Calculations on C3 Ge1 Nb3 Sn1 (Pmm2) (+1.5% (001) biaxial strain, out-of-plane dimension fixed) with r2SCAN+rVV10 yield a theoretical band gap E_g of 0.00 eV.

With PBEsol, we obtain for Br6 Cs1 Sb1 (R-3) (lattice fixed to that of CsSbCl6) a frequency of the lowest Γ-point optical mode (negative values denote imaginary frequencies) of 47.28 1/cm.

With r2SCAN+D3(BJ), we obtain for ordered AlSe0.5S0.5 (R3m) a formation energy from the elements of -0.92 eV per atom.

Calculations on Cr1 Cu8 (I4/mmm) with HSEsol yield a total magnetic moment per atom of 0.50 Bohr magnetons per atom.

With r2SCAN, we obtain for barium triselenide (Aea2) an electron effective mass m* of 0.63 m_0.

With r2SCAN, we obtain for In2 Sc1 Zn1 (P4/mmm) an a-axis lattice constant of 4.348 Å, a c-axis length of 4.285 Å, a density of 6.970 g/cm^3 and a ⟨d_NN⟩ of 3.052 Å.

With PBEsol, we obtain for Ag1 Ca2 Ga1 (P4/mmm) a B_0 of 43 GPa.

Calculations on chromium diselenide (Pa-3) with r2SCAN yield a density of 6.078 g/cm^3, a ⟨d_NN⟩ of 2.527 Å, an a-axis lattice constant of 6.122 Å and a mean distance d_avg of the 4 nearest atoms from the Se site of 2.591 Å.

With PBEsol, we obtain for Hf2 N1 Se1 (P6_3/mmc) an elastic tensor component C33 of 302.3 GPa, an elastic tensor component C44 of 121.2 GPa, a Poisson's ratio (Voigt–Reuss–Hill average) of 0.277, a longitudinal sound speed in the polycrystalline material of 4.924 km/s, a transverse wave speed c_T in a polycrystalline solid of 2.736 km/s and a Debye characteristic temperature from elastic data of 367.9 K.

Calculations on Mg1 Mo1 N2 (P6_3mc) with PBEsol yield an average volume per atom of 10.7 Å³/atom. As measured, Mg1 Mo1 N2 (P63/mmc) has a volume of 9.68 Å³/atom (298 K, diffraction).

Calculations on Mg5 O6 Zn1 (P4/mmm) (at a pressure of 4.5 GPa) with MVS yield a theoretical minimum direct band gap of 5.117 eV.

Calculations on silica (P2_1/c) (-0.8% equibiaxial strain in (001)) with HSE06 yield a theoretical band gap E_g of 7.59 eV. Experimentally, unstrained SiO2 (hexagonal, P3121) has a band gap of 8.9 eV (direct).

With rVV10, we obtain for tetragonal CHN (I4mm) (at a pressure of 6 GPa) an average volume per atom of 9.4 Å³/atom.

Calculations on As5 Ca5 P3 (Cm) with rev-vdW-DF2 (remark: doubtful: it includes the strain energy of another functional's geometry) yield a ΔE_mix vs. C2/m Ca5P8 and C2/m Ca5As8 of -8.376 meV per atom.

Calculations on LiAlI4 (I-4) with Hartree-Fock+SOC yield a theoretical band gap E_g of 10.51 eV.

Calculations on Nb1 Sb1 Ti2 (P4/mmm) with optB88-vdW yield an average volume per atom of 18.4 Å³/atom.